Computed values

Task: estimate the HSEsol result for BiO₃Sc (P4mm, No. 99) (at 5 GPa).
Answer: calculated band gap 2.2 eV

Task: estimate the DFT-PBE result for O₂V(B) (C2/m, No. 12).
Answer: shortest distance from O to its first shell of neighbours 1.703 Å and longest distance from O to its first shell of neighbours 2.111 Å

Task: estimate the rSCAN result for EuTiO3 (Pm-3m) (+2.4% biaxial strain in the (110) plane) (remark: doubtful).
Answer: density of states within about 0.2 eV of the Fermi level 0.665 states/eV per atom and spin polarisation near the Fermi level 73.26 %

Task: estimate the DFT (LDA) result for ordered VSe₁.₅Te₀.₅ (Pmn2₁, No. 31) (remark: doubtful: it includes the strain energy of another functional's geometry).
Answer: energy of formation -0.6 eV/atom

Task: estimate the DFT-PBE result for Pb2AlTaO6 (Fm-3m) (remark: without LO-TO splitting).
Answer: top optical phonon 792 cm-1

Task: estimate the DFT-PBE result for AlLa₂O₆Sc (P4/mmm, No. 123) (at 1.5 GPa).
Answer: lattice constant a 3.962 Å, lattice constant c 7.786 Å, density 6.056 g/cm³, mean distance to the nearest neighbour 2.083 Å, shortest distance from Al to its first shell of neighbours 1.822 Å and longest distance from Al to its first shell of neighbours 1.981 Å

Task: estimate the DFT-PBEsol result for IrCuAl2 (P4/mmm) (at 4 GPa).
Answer: lattice constant a 2.947 Å, lattice constant c 5.926 Å, density 9.992 g/cm³, mean distance to the nearest neighbour 2.547 Å, shortest distance from Ir to its first shell of neighbours 2.577 Å and longest distance from Ir to its first shell of neighbours 2.577 Å

Q: What does HSE06+D3(BJ) give for Cs2SnI6 (Fm-3m) (-3% biaxial strain in the (001) plane, other dimensions held)?
A: The calculated band gap is 0.4 eV.

Task: estimate the PBE+D3(BJ) result for ordered MoS₁.₅Se₀.₅ (P3m1, No. 156) (shear strain of +3.6% between the [112̄0] and [0001] directions).
Answer: mean distance to the nearest neighbour 2.419 Å, shortest distance from Mo to its first shell of neighbours 2.395 Å and longest distance from Mo to its first shell of neighbours 2.518 Å

Task: estimate the DFT-PBEsol result for AlBN₂ (P3m1, No. 156) (-2.4% biaxial strain parallel to (0001)).
Answer: volume 8 Å³/atom

Q: What does DFT-PBEsol give for HfVTiN3 (P3m1) (on the lattice of HfZrTiN3)?
A: The density of states within about 0.2 eV of the Fermi level is 0.557 states/eV per atom.

Q: What does AM05 give for IrLi₂O₃ (C2/m, No. 12)?
A: The net moment is 0.2 μB/atom.

Task: estimate the DFT-PBE result for Li2BiAsF12 (P-1) (-0.5% uniaxial strain along [001]).
Answer: energy relative to the unstrained cell 0.173 meV/atom and uniaxial stress, positive in tension -0.122 GPa

Task: estimate the Stillinger-Weber (force field) result for S₅SeZn₆ (P4̄m2, No. 115).
Answer: shear modulus (Hill average) 25.17 GPa, Young's modulus (Hill average) 68.37 GPa, elastic constant C11 114.5 GPa, elastic constant C12 58.48 GPa, elastic constant C13 66.38 GPa and elastic constant C33 110.8 GPa

Task: estimate the DFT-PBEsol result for ordered Ta₀.₅Nb₀.₅As₀.₅P₀.₅ (Imm2, No. 44) (-0.75% biaxial strain parallel to (001)) (remark: doubtful: the average over energy may be far from the value at the Fermi level itself, and can even change the other way).
Answer: density of states within about 0.2 eV of the Fermi level 0.163 states/eV per atom

Q: What does DFT-r2SCAN give for a two-dimensional structure of S₂Ta (remark: without LO-TO splitting)?
A: The top optical phonon is 372 cm-1.

Q: What does revPBE give for 1T-HfS₂ (P3̄m1, No. 164) ((0001) in-plane biaxial strain of -3.6%, no out-of-plane cell relaxation)?
A: The calculated smallest direct gap is 1.441 eV.

Q: What does PW91 give for Fe2MnPt3Ni2 (Pmmm)?
A: The net moment is 1.4 μB/atom.

Task: estimate the PET-OMat-S (machine-learned potential) result for FeMgSe₂ (Cm, No. 8).
Answer: volume 25 Å³/atom

Task: estimate the PBE+D3 result for Li₂O (Pn3̄m, No. 224) (remark: without LO-TO splitting).
Answer: top optical phonon 782 cm-1
When Li2O (antifluorite, Fm-3m) is measured, the highest zone-centre phonon is 520 cm⁻¹ (powder, Raman spectroscopy).

Q: What does DFT (LDA) give for ordered In₀.₅Ga₀.₅Se (P4/ncc, No. 130) (remark: doubtful)?
A: The density of states within about 0.4 eV of the Fermi level is 0.120 states/eV per atom.

Task: estimate the HSE06@PBE result for O₅SnW (Pm, No. 6) (uniaxially strained by +2.4% along [001]).
Answer: calculated band gap 2.0 eV

Task: estimate the DFT-PBEsol result for Au₆Cs₄S₅ (P31m, No. 157) (uniaxially strained by +1% along [0001]) (remark: without LO-TO splitting).
Answer: top optical phonon 356 cm-1

Task: estimate the DFT-PBE result for GaInO₃ (R3̄c, No. 167).
Answer: lowest optical phonon at the zone centre (negative if imaginary) -161.6 cm⁻¹